{"compound": "Ag4ClI3", "space_group": "P3m1", "system": "[1-100], [0001] shear strain component = +3%", "method": "PBE+D3(BJ)", "computed direct band gap [eV]": 1.089}
{"compound": "ReMn2Cu3Al6", "space_group": "C2/m", "system": "uniaxial strain ε = +4.5% along [001]", "method": "PET-OMat-S (machine-learned potential)", "V/N [A^3/atom]": 13.8}
{"compound": "InGaAl2P4", "space_group": "R3m", "system": "-3% biaxial strain in (0001), no Poisson relaxation", "method": "DFT-PBEsol", "remark": "without LO-TO splitting", "highest phonon wavenumber at q = 0 (without LO–TO splitting) [1/cm]": 484}
{"compound": "MoAg", "space_group": "Cmmm", "system": "under biaxial strain of +0.8% in the (001) plane", "method": "DFT-PBEsol", "lattice parameter along the a axis [Å]": 3.750, "lattice constant b [Å]": 3.774, "lattice parameter c [Å]": 4.466, "density ρ [g cm⁻³]": 10.71, "⟨d_NN⟩ [Å]": 2.660, "smallest first-neighbour distance of silver [Å]": 2.660}
{"compound": "TaNbMo2Co12", "space_group": "P-6m2", "system": "under biaxial strain of +1% in the (0001) plane", "method": "LAK", "remark": "doubtful", "density of states within about 0.4 eV of the Fermi energy [states/eV per atom]": 0.773, "spin polarisation in the vicinity of the Fermi level [%]": -18.43, "largest single-site spin moment (m_max) [μ_B]": 1.094}
{"compound": "Hg3Bi2S2Cl8", "space_group": "C2/m", "system": "under biaxial strain of -3% in the (001) plane", "method": "GLLB-SC", "computed bandgap [eV]": 4.97, "experiment": "unstrained Hg3Bi2S2Cl8 (C2/m): band gap 3.26 eV (optical measurement)"}
{"compound": "PbSrHfSnO6", "space_group": "Pmmm", "system": "pressure: 3 GPa", "method": "DFT-PBE", "remark": "doubtful", "hole effective mass (harmonic mean over directions) [m_e]": 1.575}
{"compound": "PbFCl-type BaFBr", "method": "DFT-PBEsol", "lowest ω_opt(Γ) (< 0 if imaginary) [1/cm]": 73.41, "mean high-frequency relative permittivity": 3.345, "isotropically averaged refractive index n(λ → ∞)": 1.829, "birefringence Δn (n_e − n_o)": -0.022, "experiment": "refractive index 1.724 (powder, at 589 nm, along c, grain immersion in white light)"}